Simulation summary

* AgKCsF₅ (Pmmm): HSE12s (remark: doubtful: it relaxed to a cell whose proportions differ from the given one's by over 8%) volume 20.8 Å^3/atom
* Sb₂Te₅ (Fdd2): DFT (PBEsol) (remark: doubtful) volume 38.5 Å^3/atom
* Cd₆S₂Te₃Se (P1): DFT-LDA volume 28.9 Å^3/atom
* CuNiRhHf (Pmmm): DFT (PBEsol) volume 13.6 Å^3/atom
* indium mononitride (F-43m), uniaxial strain ∥ [110]: -1%: WC volume 15.8 Å^3/atom; vs observed: unstrained InN (P63mc): volume 15.39 Å³/atom (diffraction)
* AlBAsSb (Pmm2), uniaxial strain ∥ [001]: +3%: DFT (PBEsol) volume 20.7 Å^3/atom
* ordered ZnSe₀.₅Te₀.₅ (P3m1): DFT (PBEsol) volume 25.1 Å^3/atom
* PbTiZrO₂ (Cmcm): r2SCAN meta-GGA volume 15.9 Å^3/atom